Task: estimate the r2SCAN+rVV10 result for LiInHfZrS6 (C2).
Answer: calculated density 4.49 g/cm3, formation energy ΔEcp relative to the most competing phases 41 meV per atom and cohesive energy of the solid 5.03 eV/atom

Q: What does DFT (r2SCAN) give for Cu4Al3 (R-3)?
A: The bulk modulus B is 142 GPa.

Q: What does DFT (r2SCAN) give for a W2NiRu(0 0 1) slab (Cmcm) (nonmagnetic calculation)?
A: The surface energy per unit area is 2.8 J m⁻².

Task: estimate the a learned potential (on structures that it relaxed and DFT didn't) result for titania (Pmmn) (ion: H, by: interstitial, directions: 1).
Answer: hydrogen interstitial migration energy along the most favorable pathway (machine-learning potential) 0.78 eV

Q: What does DFT (r2SCAN) give for Ba3NiO4 (Cmcm)?
A: The shear modulus of elasticity is 41 GPa and the E-modulus is 106 GPa.

Task: estimate the PBEsol against the same mixture relaxed again result for Ba23Sr6ZnO30 (P1) (compare: mixture).
Answer: PBEsol decomposition energy ΔE_decomp (compound minus competing-phase mixture) 32 meV per atom

Q: What does DFT (r2SCAN) give for Hf2NbSi2 (P4/mbm)?
A: The shear modulus of elasticity is 118 GPa and the E-modulus is 286 GPa.

Task: estimate the DFT (r2SCAN) result for a MgHfPtZn(1 1 1) slab (F-43m) (remark: perhaps lowered by a distortion).
Answer: surface energy per unit area 1.6 J m⁻²

Task: estimate the DFT (r2SCAN) result for a Ru2GeSi(0 1 0) slab (P21) (remark: may be polar).
Answer: surface energy per unit area 2.0 J m⁻²

Q: What does r2SCAN+U give for RbPbLaF6 (Imm2)?
A: The mean atomic volume is 18 Å^3/atom.

Q: What does DFT (r2SCAN) give for Cu4WO5 (I4)?
A: The computed band gap is 1.2 eV.

Q: What does DFT (r2SCAN) give for Fe6AlTe3 (Cmcm)?
A: The computed band gap is 0.0 eV.

Task: estimate the DFT (r2SCAN) result for Ti2NbTc3 (Cmmm).
Answer: bulk modulus B 227 GPa

Task: estimate the DFT (r2SCAN) result for Sc5Zr2B13 (Pm).
Answer: calculated density 4.25 g/cm3, formation energy ΔEcp relative to the most competing phases 120 meV per atom, cohesive energy of the solid 6.41 eV/atom and N(EF) 0.35 per eV per atom

Task: estimate the r2SCAN+U result for MgZnMnO4 (P4122).
Answer: maximum local magnetic moment 2.61 μ_B, spontaneous magnetization 0.00 T and lowest energy among non-FM spin configurations, referenced to FM -2 meV per magnetic atom

Q: What does DFT (r2SCAN) give for Pd6GaSb (P4/mmm)?
A: The calculated density is 11.18 g/cm3, the formation energy ΔEcp relative to the most competing phases is 26 meV per atom, the cohesive energy of the solid is 4.19 eV/atom and the N(EF) is 0.26 per eV per atom.

Task: estimate the a hybrid's calculation of manganese's light (HSE06 ΔSCF on r2SCAN+U's structure, scaled to measurement) result for SrCdB8O14 (Pm).
Answer: photon energy of Mn(II) emission 2.4 eV

Task: estimate the DFT (PBEsol) result for HfNb3O6 (R-3).
Answer: mean atomic volume 14 Å^3/atom

Q: What does DFT (r2SCAN) give for Li2Mg3SnP4 (P-3m1)?
A: The bulk modulus B is 43 GPa.

Q: What does DFT (r2SCAN) give for La2CoRu (Amm2)?
A: The formation energy is -0.1 eV/atom.

Q: What does r2SCAN+U give for CoVO4 (Pnma)?
A: The magnetic moment per atom is 0.0 μB per atom.

Task: estimate the hybrid DFT (HSE06) result for Ca3Sb2Br6 (R-3m).
Answer: computed band gap 2.1 eV

Task: estimate the DFT (r2SCAN) result for Lu7AgGe4O20 (P21/c).
Answer: magnetic moment per atom 0.0 μB per atom

Q: What does DFT (r2SCAN) give for AlTi2VO6 (R3)?
A: The formation energy is -3.1 eV/atom.

Task: estimate the r2SCAN+rVV10 result for Cs2Mg2(NH2)Br5 (Amm2).
Answer: formation energy -1.5 eV/atom

Q: What does DFT (r2SCAN) give for Hf2Pt6B (Fm-3m)?
A: The computed band gap is 0.0 eV.

Task: estimate the DFT (r2SCAN) result for trinickel silicide (P63/mmc).
Answer: shear modulus of elasticity 79 GPa and E-modulus 213 GPa
Experimentally, Ni3Si (Pm-3m) has a Young's modulus of 139.3 GPa.

Q: What does the study of adsorption in BEEF-vdW (on RPBE's structures) give for a ZrCu2As2(01-11) slab (P-3m1) (slab: large)?
A: The BEEF-vdW ensemble uncertainty in the H adsorption energy is 0.14 eV, the σ(E_ads) of CO from the BEEF-vdW ensemble is 0.14 eV and the Bayesian error estimate (BEEF-vdW) for the difference in hydrogen and CO adsorption energies is 0.08 eV.

Q: What does r2SCAN+rVV10 give for Ag2CdGeTe3Se (Cm)?
A: The formation energy is -0.2 eV/atom.

Task: estimate the DFT (PBEsol) result for a SrTa4C4(1 3 0) slab (I4/m).
Answer: work function Φ 3.6 eV

Q: What does DFT (r2SCAN) give for In2Ti5N3 (R-3m)?
A: The computed band gap is 0.0 eV.

Task: estimate the r2SCAN+rVV10, with faces that a learned potential relaxed and DFT didn't result for wurtzite InP (P63mc).
Answer: formation energy of a 5 nm nanoparticle from MLIP-relaxed slabs (no DFT relaxation) -0.165 eV/atom